Calculated properties

[r2SCAN] Al2Ga3BP6 (Pmm2): theoretical density = 3.383 g/cc, mean nearest-neighbour distance = 2.288 Å, a = 3.734 Å, unit-cell parameter b = 3.735 Å, lattice constant c = 16.18 Å, Al-site bond length averaged over the 4 nearest neighbours = 2.342 Å
[r2SCAN] K2LuGaO4 (P2/m): theoretical density = 5.863 g/cc, mean nearest-neighbour distance = 2.253 Å, a = 5.540 Å, unit-cell parameter b = 3.232 Å, lattice constant c = 6.401 Å, β angle of the conventional unit cell = 107.0 deg
[HSE06] CaMg2S3 (P-3m1): calculated E_gap = 3.87 eV
[SCAN+rVV10] TiSnPtSe6 (P312), at 1.5 GPa: volume per atom = 23.1 A^3/atom
[SOGGA11] MnRe3Ga4Si4 (I4mm): E_mix (ref. ReGaSi and MnGaSi, both P4/nmm) = 8.974 meV/atom
[HSE06] AgTeO (P1), -3% biaxial strain in the (001) plane, other dimensions held: calculated E_gap = 0.84 eV
[optB88-vdW] Ni5In (Cmmm): DOS within ~0.2 eV of EF = 1.421 states/eV per atom, near-EF spin polarization = -53.49 %, largest on-site spin moment = 0.326 μ_B
[PBEsol] ordered AlAs0.5Sb0.5 (P-4m2) (remark: without LO-TO splitting): highest Γ-point phonon frequency = 355 cm^-1
[PBEsol] TiNb2Sb (Ama2): bulk modulus B = 167 GPa
[PBEsol] ScZr3Al2 (P-4m2): resistivity ρ at 300 K = 69.5 uOhm cm
[r2SCAN] InAu2AsS4 (P1): static dielectric constant ε0 = 10.3
[AM05] K2NaVO8 (I-42m): conduction-band effective mass = 3.92 m_e
[r2SCAN] Al3AsSb2 (P3m1), -2.4% biaxial strain in the (0001) plane, other dimensions held: mean nearest-neighbour distance = 2.529 Å, distance from antimony to the closest atom in its first coordination shell = 2.592 Å, longest Sb bond length in the first coordination shell = 2.644 Å
[r2SCAN-L] CuAl (Pnma): volume per atom = 13.9 A^3/atom; vs measured: CuAl (C2/m): volume = 14.03 Å³/atom (diffraction)
[r2SCAN50] Cd8S6SeTe (R3m), -1% uniaxial strain along [0001]: calculated E_gap = 2.87 eV
[r2SCAN] In2Ga3BAs6 (Pmm2): conduction-band effective mass = 0.05 m_e